| formula | symmetry | case | expt. | functional | remark | result |
|---|---|---|---|---|---|---|
| AuBr | I41/amd | at 6 GPa | - | GW (G0W0@PBE) | - | calculated energy band gap 1.45 eV |
| zinc-blende GaN | F-43m | +3% uniaxial strain along [111], other dimensions held | unstrained GaN (zinc blende, F-43m): electronic permittivity = 5.35 (single crystal, 300 K) | DFT-LDA | doubtful | one-third of the trace of the high-frequency dielectric tensor 6.454 |
| Fe3Co2Ni | P4/mmm | - | - | DFT (PBEsol) | - | near-Fermi-level density of states (DOS, window half-width ≈ 0.2 eV) 1.064 states/eV per atom; spin polarisation near the Fermi level -70.47 %; maximum site-projected spin moment 2.775 μ_B |
| Zr2Nb3N5 | P-6m2 | same cell size and shape as Ti2Nb3N5 | - | DFT-LDA | - | near-Fermi-level density of states (DOS, window half-width ≈ 0.2 eV) 0.304 states/eV per atom |
| GeS | - | 2D sheet | - | DFT (PBEsol) | - | mean nearest-neighbor separation 2.375 angstrom; vertical height h between the lowest and highest atoms 2.418 angstrom; lattice parameter a 3.738 angstrom; mean S-site bond distance (CN = 3) 2.463 angstrom |
| Cd4Mg2S3Se3 | P3m1 | - | - | DFT (PBEsol) | - | density ρ 4.489 g/cm^3; mean nearest-neighbor separation 2.534 angstrom; lattice parameter a 4.176 angstrom; c 20.37 angstrom; mean Mg-site bond distance (CN = 4) 2.538 angstrom |
| wurtzite ZnSe | P63mc | - | - | DFT (PBEsol) | - | lowest zone-centre optic mode frequency (negative when imaginary) 53.35 1/cm |
| In3Al3As2Sb4 | P3m1 | - | - | PET-MAD-S 1.6 (machine-learned potential) | without LO-TO splitting | highest optical phonon frequency at Γ 354 1/cm |
| Hf3SnO8 | P-4m2 | under an applied pressure of 4 GPa | - | DFT (PBEsol) | - | electron band mass 0.44 m0 |
| rock salt ZrN | Fm-3m | - | C44 = 138 GPa (rock salt), Poisson's ratio = 0.26, Debye temperature = 515 K (calorimetric, heat capacity) | AM05 | - | elastic stiffness constant C44 125.7 GPa; Voigt-Reuss-Hill Poisson ratio ν_VRH 0.248; isotropic aggregate VP 8.136 km s⁻¹; transverse acoustic velocity vT in polycrystalline form 4.708 km s⁻¹; elastic Debye temperature θD 682.5 K |
| Cr9Ga2Bi | Pmmm | - | - | DFT (PBE) | - | maximum site-projected spin moment 0.000 μ_B |
| 2H-CrSe2 | - | - | - | rev-vdW-DF2 | without LO-TO splitting | highest optical phonon frequency at Γ 394 1/cm |
| VCoSi | F-43m | +3% uniaxial strain along [001] | - | PET-OMat-S+D3(BJ) (machine-learned potential) | - | lowest zone-centre optic mode frequency (negative when imaginary) 291.5 1/cm |
| MoMnPb2Sn2 | C222 | - | - | DFT (PBE) | - | formation enthalpy 0.18 eV per atom |
| ordered Hf0.5Zr0.5O2 | P-4m2 | - | Hf0.5Zr0.5O2 (alloy): static permittivity = 61 (10 nm film, 1 kHz, zero bias, oxygen-deficient (0.1 s ozone dose), mixed orthorhombic/tetragonal, small-signal capacitance) | DFT (PBE) | - | static εr 137.9 |
| NbWS4 | - | 2D sheet, in-plane strain: +1.6%, biaxial | - | DFT (PBEsol) | - | vacuum work function 6.10 eV |
| w-BN | P63mc | uniaxial [0001] strain of +2% | - | DFT (PBEsol) | - | strain averaged over the two transverse directions -0.105 % |
| ordered NbAs0.5P0.5 | Imm2 | uniaxial [100] strain of -1% | - | DFT (PBE) | - | lowest zone-centre optic mode frequency (negative when imaginary) 155.9 1/cm |
| cubic SrSnO3 | Pm-3m | +2% [111] uniaxial strain, lateral dimensions fixed | - | DFT (PBE) | - | strain energy per atom 3.852 meV/atom; σ (uniaxial, tension positive) 4.701 GPa |
| FePd | R-3m | under an applied pressure of 1.5 GPa | FePd (disordered fcc, Fm-3m) at ambient pressure: saturation moment per atom = 1.5 μB (298 K, atomically disordered) | DFT (r2SCAN) | - | net magnetization 1.64 Bohr magnetons per atom |
| PdSe | Fm-3m | - | PdSe (P42/m): density = 7.8 g/cm³ | DFT (PBEsol) | - | lattice parameter a 5.199 angstrom; density ρ 8.763 g/cm^3; mean nearest-neighbor separation 2.599 angstrom |
| Co4NiSi10 | Immm | -1.6% biaxial strain in the (001) plane | - | DFT (PBEsol) | - | calculated energy band gap 0.00 eV |
| Ga2AlB3P6 | P3m1 | - | - | WC | - | near-Fermi-level density of states (DOS, window half-width ≈ 0.4 eV) 0.270 states/eV per atom |
| Mg2AsBr | R-3m | at 10 GPa | - | AM05 | - | near-Fermi-level density of states (DOS, window half-width ≈ 0.2 eV) 0.251 states/eV per atom; mean magnitude of the group velocity on the Fermi surface 4.264 10⁵ m/s |
| Sr4AuInN2 | Amm2 | +3.6% [100] uniaxial strain, lateral dimensions fixed | - | SevenNet-l3i5 (machine-learned potential) | - | strain energy per atom 6.853 meV/atom; σ (uniaxial, tension positive) 2.282 GPa |
| In5NAs4 | R3m | - | - | MACE-MPA-0 (machine-learned potential) | - | volume per atom 26.7 Å³/atom |
| Na2PtH4 | I4/mmm | - | - | DFT (PBEsol) | - | electron band mass 0.52 m0 |
| Pb2TeS | P4/mmm | - | - | DFT (r2SCAN) | - | formation enthalpy -0.50 eV per atom |
| ZnInGaTe4 | C2 | - | - | DFT (PBEsol) | doubtful: it relaxed to a cell whose proportions differ from the given one's by over 8% | elastic stiffness constant C13 22.32 GPa; elastic stiffness constant C33 46.05 GPa; elastic stiffness constant C44 22.49 GPa; Voigt-Reuss-Hill Poisson ratio ν_VRH 0.259; isotropic aggregate VP 3.150 km s⁻¹; transverse acoustic velocity vT in polycrystalline form 1.796 km s⁻¹ |
| Pb4Mg4S7Se | Cm | - | - | HSE06@PBE | - | calculated energy band gap 1.87 eV |
| zinc blende AlP | F-43m | (001)-plane biaxial strain: +0.8% | unstrained AlP (zincblende, F-43m): zone-centre TO phonon = 54.62 meV, or 440.5 cm⁻¹ (300 K) | DFT (PBE) | without LO-TO splitting | highest optical phonon frequency at Γ 424 1/cm |
| InScO3 | R3c | - | - | DFT-LDA | without LO-TO splitting | highest optical phonon frequency at Γ 645 1/cm |